Simulation summary

* trigonal BiO6SbSr [P312, trigonal]: DFT (r2SCAN) (remark: without LO-TO splitting) highest optical phonon frequency at Γ 643 cm-1
* triclinic BrCl2Cu2HgI [P1, triclinic], under biaxial strain of +1.6% in the (001) plane, other dimensions fixed: DFT-PBEsol (remark: without LO-TO splitting) highest optical phonon frequency at Γ 241 cm-1
* tetragonal AlKO4Si [I-4, tetragonal], under biaxial strain of +3.6% in the (110) plane: DFT-PBEsol (remark: without LO-TO splitting) highest optical phonon frequency at Γ 992 cm-1
* powellite (CaMoO4), +3% uniaxial deformation along [110]: DFT (r2SCAN) (remark: without LO-TO splitting) highest optical phonon frequency at Γ 891 cm-1 [experimental value: unstrained CaMoO4 (I41/a): highest zone-centre phonon 877 cm⁻¹ (Raman spectroscopy)]
* tetragonal K2MgSnTe4 [I-42m, tetragonal]: vdW-DF2 (remark: without LO-TO splitting) highest optical phonon frequency at Γ 227 cm-1
* tetragonal AgLaOSe [P4/nmm, tetragonal], -2% uniaxial deformation along [001]: vdW-DF2 (remark: doubtful: the cell isn't fully relaxed; without LO-TO splitting) highest optical phonon frequency at Γ 400 cm-1
* YGaSi2 [P4/mmm]: hybrid DFT (HSE06) (remark: without LO-TO splitting) highest optical phonon frequency at Γ 290 cm-1
* orthorhombic B2Mn2Pt [Cmmm, orthorhombic]: MACE-MPA-0 (machine-learned potential) (remark: doubtful: it relaxed to a cell whose proportions differ from the given one's by over 8%; without LO-TO splitting) highest optical phonon frequency at Γ 786 cm-1
* Zn2SnSe4 [I-4]: r2SCAN+D3(BJ) (remark: without LO-TO splitting) highest optical phonon frequency at Γ 247 cm-1
* cubic GaMn [P213, cubic]: DFT-PBEsol (remark: without LO-TO splitting) highest optical phonon frequency at Γ 298 cm-1
* orthorhombic Cu2S2SeSn [Cmc21, orthorhombic]: DFT-PBEsol (remark: without LO-TO splitting) highest optical phonon frequency at Γ 341 cm-1
* orthorhombic BiCuRb2 [Cmcm, orthorhombic]: DFT-PBEsol (remark: without LO-TO splitting) highest optical phonon frequency at Γ 219 cm-1